Calculated properties

At the HISS level, Al4NPAs2 [Amm2] shows a volume of 18.4 Å³/atom.
In experiments on unstrained AlP (F-43m), the band gap is 2.45 eV (300 K, indirect absorption edge). At the PBEsol+D3(BJ) level, aluminum phosphide (AlP) [P4_2/mnm] (-1.5% isotropic strain within the (100) plane) shows a computed band gap of 1.70 eV.
At the GGA-PBEsol level, CsLiZnO2 [I-4m2] shows an elastic constant C33 of 86.10 GPa, an elastic constant C44 of 12.82 GPa, a Poisson's ratio (Hill average) of 0.285, a longitudinal speed of sound in a polycrystal of 4.198 km/s, a transverse speed of sound in a polycrystal of 2.302 km/s and an elastic Debye temperature of 311.3 K.
According to HISS+SOC, YN2 [C2/c] (remark: doubtful: it relaxed to a cell whose proportions differ from the given one's by over 8%) has a computed band gap of 0.00 eV.
According to Stillinger-Weber (force field), Hg3ZnS2Te2 [Pmm2] (+1.2% biaxial strain in the (001) plane) has a volume of 27.9 Å³/atom.
According to r2SCAN meta-GGA, In2AlAs2Bi [Cm] has a lowest optical phonon at the zone centre (negative if imaginary) of 36.73 cm⁻¹, a mean lattice thermal conductivity at 300 K of 7.573 W/(m K) and a mean lattice thermal conductivity at 300 K with a single isotope of each element of 7.577 W/(m K).
At the r2SCAN+rVV10 level, CdV2Te4 [C2/m] (remark: doubtful: it includes the strain energy of another functional's geometry) shows a formation energy of -0.50 eV/atom.
At the DFT-LDA level, GaAl3N3As [P3m1] (-2.4% isotropic strain within the (0001) plane) shows a volume of 12.6 Å³/atom.
According to EAM (force field), TiAu5 [Cmmm] (pressurized to 5 GPa) (remark: without LO-TO splitting) has a highest zone-center phonon frequency of 206 cm-1.
According to r2SCAN meta-GGA, InAl2NAs2 [P3m1] (-1% isotropic strain within the (0001) plane) has a volume of 19.8 Å³/atom.
According to PET-OMAD-S (machine-learned potential), In5As2Sb3 [R3m] (-0.75% isotropic strain within the (11-20) plane) has an energy relative to the unstrained cell of 0.960 meV/atom and a mean in-plane stress, positive in tension of -0.642 GPa.
According to HSE06 hybrid DFT, Sr2Mg2SiGe [P4mm] (-0.75% strain applied along the [110] axis) has a volume of 25.9 Å³/atom.
According to EAM (force field), L12 ZrPt3 [Pm-3m] (+0.75% biaxial strain in the (001) plane) (remark: without LO-TO splitting) has a highest zone-center phonon frequency of 180 cm-1.
At the r2SCAN meta-GGA level, MgZn5S2Se4 [Cm] shows a mean electronic relative permittivity of 5.654 and a long-wavelength refractive index (mean over directions) of 2.378.
In experiments on unstrained FeB (Pnma), the saturation moment per atom is 0.549 μB (powder, magnetometry). At the GGA-PBEsol level, iron monoboride (FeB) [Cmcm] (+2.4% isotropic strain within the (001) plane) shows a net magnetic moment of 0.66 μB/atom.
At the r2SCAN+SOC level, TiVNb2N2 [Imm2] (with the lattice vectors of TiVMo2N2) shows a computed band gap of 0.00 eV.
According to PET-OMat-S (machine-learned potential), Zr2VMoGa2 [P-4m2] has an elastic constant C11 of 151.0 GPa, an elastic constant C12 of 170.6 GPa, an elastic constant C13 of 85.01 GPa, an elastic constant C33 of 250.3 GPa and an elastic constant C44 of 73.29 GPa.
According to PET-OMat-S (machine-learned potential), Ag3PdAuSn [P1] has a formation energy of -0.15 eV/atom.
At the HSE06 hybrid DFT level, In2Ga2AlP5 [Imm2] shows a computed band gap of 2.03 eV.
At the r2SCAN+SOC level, NbPt3Zn2 [P4/mmm] shows a density of states within about 0.4 eV of the Fermi level of 0.362 states/eV per atom.
At the r2SCAN meta-GGA level, NbReSe2Te2 [P3m1] shows a net magnetic moment of 0.11 μB/atom.
At the PBEsol0 level, Ag2Sc2S3Se [C2] shows a computed band gap of 3.33 eV.
At the PBE0 level, HfZr2GeO8 [C2/m] shows a computed band gap of 4.60 eV.
According to PET-MAD-S 1.6 (machine-learned potential), ZrRu2Sb [P4/mmm] has an elastic constant C44 of 58.57 GPa, a Poisson's ratio (Hill average) of 0.303, a longitudinal speed of sound in a polycrystal of 5.104 km/s, a transverse speed of sound in a polycrystal of 2.711 km/s and an elastic Debye temperature of 351.9 K.